Simulation summary

We ran LDA on L12 AuCu3 and found that its atomic volume is 12.5 Å³/atom. Measurements on it find a volume of 13.08 Å³/atom (diffraction).

When Ta2ScLuO8 [P2] is calculated with MACE-MPA-0 (machine-learned potential), the atomic volume is 12.3 Å³/atom.

When ordered Ga0.5Al0.5Sb [Pmn2_1] is calculated with MACE-MPA-0+D3(BJ) (machine-learned potential), the atomic volume is 28.8 Å³/atom.

We ran rSCAN on cubic perovskite ZrSrO3 and found that its atomic volume is 14.2 Å³/atom. As measured, ZrSrO3 (Pnma) has a volume of 13.79 Å³/atom (diffraction).

When ZnO [P4_2/mnm] is calculated with RPBE, the atomic volume is 13.5 Å³/atom. In the lab, ZnO (P63mc) shows a volume of 11.90 Å³/atom (293 K, diffraction).

We ran PBE+U on CoCu2LiF7 [C2/c] and found that its atomic volume is 12.2 Å³/atom.

We ran PBE+D3(BJ) on ScLuO2I2 [P4mm] and found that its atomic volume is 21.3 Å³/atom.

When Al4In2N5Sb [P3m1] (at 2 gigapascals) is calculated with rev-vdW-DF2, the atomic volume is 14.2 Å³/atom.

When siderite (FeCO3) [R-3c] (+1.6% biaxial strain in the (0001) plane) is calculated with PBE, the atomic volume is 9.9 Å³/atom. In experiments on unstrained FeCO3 (R-3c), the volume is 9.76 Å³/atom (diffraction).

When ordered Ta0.5Nb0.5VO5 [Pm] (biaxial ε∥ = -2.4%, (100) plane) is calculated with PBEsol, the atomic volume is 12.6 Å³/atom.

We ran PET-OMat-S (machine-learned potential) on ordered In0.25Ga0.375Al0.375N [Pm] (biaxial ε∥ = -3%, (001) plane) and found that its atomic volume is 11.8 Å³/atom.

We ran PBEsol on NbTiSr2O6 [P4/mmm] and found that its atomic volume is 12.4 Å³/atom.

We ran r²SCAN on NiTaSi2 [I4/mmm] (at 7.5 gigapascals) and found that its atomic volume is 12.9 Å³/atom.

When Ca3LaTa3O12 [R3m] is calculated with SevenNet-0 (machine-learned potential), the atomic volume is 13.0 Å³/atom.

When TaVSi2 [Pmmm] is calculated with PET-MAD-S 1.6 (machine-learned potential), the atomic volume is 14.2 Å³/atom.

We ran rigid-ion Morse (force field) on ZnMg2O3 [P-3m1] (biaxial ε∥ = +0.5%, (11-20) plane) and found that its atomic volume is 9.4 Å³/atom.

When MgZn3O4 [R3m] (-1% biaxial strain in the (10-10) plane) is calculated with PBE, the atomic volume is 12.2 Å³/atom.

When α-Sn is calculated with PBE, the atomic volume is 36.8 Å³/atom. As measured, it has a volume of 34.19 Å³/atom (diffraction).

We ran PBE on FeCdMg6O8 [P4/mmm] (biaxial ε∥ = +1%, (001) plane) and found that its atomic volume is 10.5 Å³/atom.

We ran PBE+D3(BJ) on ordered In0.75Ga0.25Te0.5Se0.5 [P3m1] (biaxial ε∥ = -3.6%, (0001) plane) and found that its atomic volume is 29.4 Å³/atom.

When α-SnPbF4 [P4/nmm] is calculated with r²SCAN+rVV10, the atomic volume is 15.6 Å³/atom.

When SbNbO4 [Pnna] is calculated with PET-OMAD-S+D3(BJ) (machine-learned potential), the atomic volume is 13.2 Å³/atom. Experimentally, SbNbO4 (Pna21) has a volume of 13.47 Å³/atom (diffraction).

When ReNb [Cmmm] is calculated with MACE-MPA-0 (machine-learned potential), the atomic volume is 16.3 Å³/atom.

We ran PBE on TaO2F [P4_2/mmc] (biaxial ε∥ = -3%, (001) plane) and found that its atomic volume is 14.5 Å³/atom.

We ran PBE+U on SrNi2Nb2O9 [Aea2] and found that its atomic volume is 14.9 Å³/atom.

We ran PBEsol on SrC2N2Se2 [C2/c] and found that its atomic volume is 20.1 Å³/atom.

When Sn2ZrS5Se [P3m1] is calculated with r²SCAN+D3(BJ), the atomic volume is 23.4 Å³/atom.

We ran PBE on TaSbV2O10 [Pm] and found that its atomic volume is 13.3 Å³/atom.

We ran PW91 on Heusler LiPd2Ge [Fm-3m] and found that its atomic volume is 14.2 Å³/atom.

We ran r²SCAN on TaNbW2C4 [P2/m] (+0.5% biaxial strain in the (100) plane) and found that its atomic volume is 10.8 Å³/atom.

When ReSTe [P-6m2] is calculated with PBE+D3(BJ), the atomic volume is 20.2 Å³/atom. Experiment gives ReSTe (F-43m) a volume of 21.19 Å³/atom (diffraction).

When AuNaO [Pnma] (at 8 gigapascals) is calculated with r²SCAN, the atomic volume is 13.2 Å³/atom.